First-principles data

Q: What does r2SCAN+rVV10 give for BaGeBr4 (space group P21)?
A: The calculated Eg is 3.4 eV.

Task: estimate the HSE06 result for As1 B1 O3 (space group R3c).
Answer: calculated Eg 5.4 eV

Q: What does HSE06 give for Cs1 La1 Se4 Sn1 (space group P2_1)?
A: The calculated Eg is 2.6 eV.

Task: estimate the HSE06 result for NaHF2 (space group R-3m).
Answer: calculated Eg 9.1 eV

Task: estimate the r2SCAN result for Cs3 K1 Pb4 (space group P-4n2).
Answer: calculated Eg 0.8 eV

Q: What does r2SCAN give for As2 Cr1 K2 Mn1 (space group Pccm)?
A: The calculated Eg is 0.0 eV.

Q: What does HSE06 give for Li4 Mg1 S3 (space group P-43m)?
A: The calculated Eg is 1.8 eV.

Q: What does PBE give for sodium lutetium fluoride (space group I4_1/a)?
A: The calculated Eg is 6.5 eV.

Q: What does HSE06 give for Li2TaSbO6 (space group R3)?
A: The calculated Eg is 4.9 eV.

Q: What does HSE06 give for rubidium iodide (space group I4/m)?
A: The calculated Eg is 4.7 eV.
Experimentally, RbI (Fm-3m) has an optical gap of 5.7 eV (lowest absorption peak).

Q: What does HSE06 give for RuP4 (space group C2221)?
A: The calculated Eg is 1.5 eV.
In the lab, RuP4 (r, CdP4 type, P21/c) shows a band gap of 0.38 eV (powder, 300 to 500 K, thermal gap, twice the resistivity activation energy, resistivity vs temperature).

Task: estimate the r2SCAN+U result for Fe1 Ni1 O6 Pr2 (space group P2_1/c) (remark: 4f levels left out).
Answer: calculated Eg 0.0 eV

Task: estimate the HSE06 result for Cu3 O4 Sr1 (space group P4/mmm).
Answer: calculated Eg 2.0 eV

Task: estimate the r2SCAN+rVV10 result for Ba1 Ga2 Se4 (space group Cccm).
Answer: calculated Eg 2.2 eV

Task: estimate the HSE06 result for Ba1 Cs1 Sb1 (space group F-43m).
Answer: calculated Eg 1.5 eV

Q: What does HSE06 give for Al1 As2 Cs2 Na1 (space group Ibam)?
A: The calculated Eg is 2.1 eV.